DFT results

With DFT (PBEsol), we obtain for PbHf2GeO8 (Cmm2, no. 35) a speed of sound (shear waves, polycrystal) of 3.208 km/s and a Debye temperature ΘD from the average sound velocity of 465.0 K.

With MACE-MPA-0 (machine-learned potential), we obtain for ordered Mg0.2Cd0.8O (I-4, no. 82) (uniaxial [001] strain of -2.25%) an E_strained − E_unstrained of 0.764 meV/atom and a uniaxial stress σ (positive in tension) of -0.653 GPa.

Calculations on Lu2C3N6 (R-3c, no. 167) (+1.6% [1-100] uniaxial strain, lateral dimensions fixed) with r2SCAN meta-GGA yield a calculated direct gap Eg,dir of 4.586 eV.

Calculations on Co2Cd2Ge (P-3m1) with SevenNet-0 (machine-learned potential) yield a heat of formation of 0.05 eV per atom.

Calculations on Zn3Sc2Ge (R-3m, no. 166) with MACE-MPA-0 (machine-learned potential) yield an arithmetic mean of the Voigt and Reuss shear moduli of 50.84 GPa, a Young's modulus E in the Hill approximation of 128.2 GPa, an elastic tensor component C11 of 162.1 GPa, an elastic tensor component C12 of 58.38 GPa, an elastic tensor component C13 of 59.24 GPa and an elastic tensor component C33 of 131.5 GPa.

Calculations on InKS2 (R-3m, no. 166) with SOGGA yield a volume of 23.3 Å³ per atom. When InKS2 (C2/c) is measured, the volume is 27.91 Å³/atom (diffraction).

Calculations on CaF2 (Fm-3m, no. 225) (-2.25% [111] uniaxial strain, lateral dimensions fixed) with G0W0+BSE yield a binding energy of the lowest Q = 0 exciton of 1.307 eV, an energy of the lowest optically active exciton of 9.889 eV and a BSE refractive index at 589 nm of 1.526. Experiment gives unstrained CaF2 (Fm-3m) an exciton binding energy of 1 eV (single crystal, from exciton peak to conduction band bottom, spectra accuracy about 0.6 eV, X-ray emission/quantum yield spectra). Experiment gives unstrained CaF2 (fluorite, Fm-3m) a refractive index of 1.433 (at 589 nm).

With r2SCAN meta-GGA, we obtain for Sn2AsS (R-3m, no. 166) (uniaxial [11-20] strain of -3.6%) a D(E) averaged from about 0.2 eV below to about 0.2 eV above EF of 0.442 states/eV per atom, a mean Fermi velocity ⟨vF⟩ of 7.344 10⁵ m/s and a uniaxial stress σ (positive in tension) of -2.257 GPa.

Calculations on Ga3AgBa (I4mm, no. 107) (+1.6% (001) biaxial strain) with r2SCAN meta-GGA yield a volume of 23.4 Å³ per atom.

With r2SCAN meta-GGA, we obtain for RhAgKRbH6 (P3m1, no. 156) (remark: doubtful) an orientationally averaged effective hole mass (harmonic average) of 1.373 mₑ.

With HISS, we obtain for V2CO (I41/amd) a volume of 9.0 Å³ per atom.

With DFT (PBEsol), we obtain for IrHfLiGe (F-43m, no. 216) a volume of 14.8 Å³ per atom.

Calculations on V3MoS5Se3 (P3m1) (on the lattice of W3MoS5Se3) with rVV10 yield a softest optical mode frequency at q = 0 (negative if unstable) of 14.38 cm-1.

Calculations on ilmenite-type ZnSnO3 (R-3) with GW (G₀W₀@r2SCAN) yield a calculated bandgap energy of 3.46 eV. As measured, it has an optical gap of 3.7 eV (at an unstated temperature, by optical absorption).

With SOGGA, we obtain for purple plague (Al2Au) (Fm-3m, no. 225) a D(E) averaged from about 0.2 eV below to about 0.2 eV above EF of 0.302 states/eV per atom and a mean Fermi velocity ⟨vF⟩ of 10.95 10⁵ m/s.

With DFT (PBEsol), we obtain for InRhIrZr (I-4m2, no. 119) a heat of formation of -0.70 eV per atom.